formula & symmetry & case & theory & cell volume per atom [Å³ per atom] & measured \\
\hline
O6 Sc2 Sr3 & I4/mmm, No. 139 & -1.2% equibiaxial strain in (001) & r2SCAN+rVV10 & 14.6 & - \\
chalcopyrite-type CuPN$_2$ & - & uniaxially strained by -3.6% along [001] & DFT-PBEsol & 9.4 & - \\
MgZn2S2Te & Imm2 & - & DFT-PBEsol & 23.1 & - \\
rhenium nitride tetrachloride & I4, No. 79 & at 2 GPa & DFT (LDA) & 19.1 & - \\
Al1 Ga1 In2 Se4 & P1, No. 1 & - & DFT-r2SCAN & 28.0 & - \\
Fe1 Ni1 O3 & R$\bar{3}$, No. 148 & - & DFT-HSE06 & 9.7 & - \\
Ba3 S4 Sn1 & Pmm2, No. 25 & at 2 GPa & r2SCAN+SOC & 29.1 & - \\
InAl3As2Sb2 & R3m & +3% biaxial strain in the (0001) plane & DFT-r2SCAN & 28.8 & - \\
palladium monogermanide & P2$_1$3, No. 198 & - & DFT-PBEsol & 15.4 & PdGe (Pnma): volume = 15.75 Å³/atom (diffraction) \\
Bi4 Hg1 In4 Se1 & R3m, No. 160 & - & DFT-r2SCAN & 36.9 & - \\
ZnSiN2 & I-42d & - & DFT-r2SCAN & 10.2 & - \\
Al3 Ga2 N5 & I4/mmm, No. 139 & at 6 GPa & DFT-PBEsol & 8.6 & - \\
Al1 O3 Sb1 & R3m, No. 160 & - & DFT-PBEsol & 11.2 & - \\
As5 B2 Ga3 & R3m, No. 160 & - & DFT-r2SCAN & 19.0 & - \\
Mo1 Ni3 & Pmmm, No. 47 & - & DFT-r2SCAN & 11.7 & Mo1 Ni3 (Pmmn): volume = 11.90 Å³/atom (diffraction) \\
Ba3SiO5 & P-43m & - & DFT (LDA) & 17.4 & Ba3SiO5 (I4/mcm): volume = 16.62 Å³/atom (diffraction) \\
La3 Ru1 Zn2 & P4/mmm, No. 123 & - & HISS & 25.7 & - \\
Li1 Na2 Rh3 Sn3 Zr3 & Imm2, No. 44 & - & MACE-MPA-0 (machine-learned potential) & 17.7 & - \\
S1 Se3 Te1 Zn5 & R3m, No. 160 & - & DFT-r2SCAN & 19.2 & - \\
Ga1 I5 Rb4 & I4, No. 79 & - & MACE-MPA-0 (machine-learned potential) & 49.7 & - \\
I6 Sn1 Zr1 & R$\bar{3}$, No. 148 & - & PET-OMAD-S (machine-learned potential) & 38.4 & - \\
Al1 B3 N4 & Cm, No. 8 & uniaxially strained by -0.8% along [100] & r2SCAN+rVV10 & 8.4 & - \\
Ba6Sr2MgCa3 & Imm2 & - & PET-MAD-S 1.6 (machine-learned potential) & 52.5 & - \\
pyrochlore scandium disilicate & - & at 2 GPa & MS0 & 9.1 & Sc2Si2O7 (C2/m) at ambient pressure: volume = 11.47 Å³/atom (diffraction) \\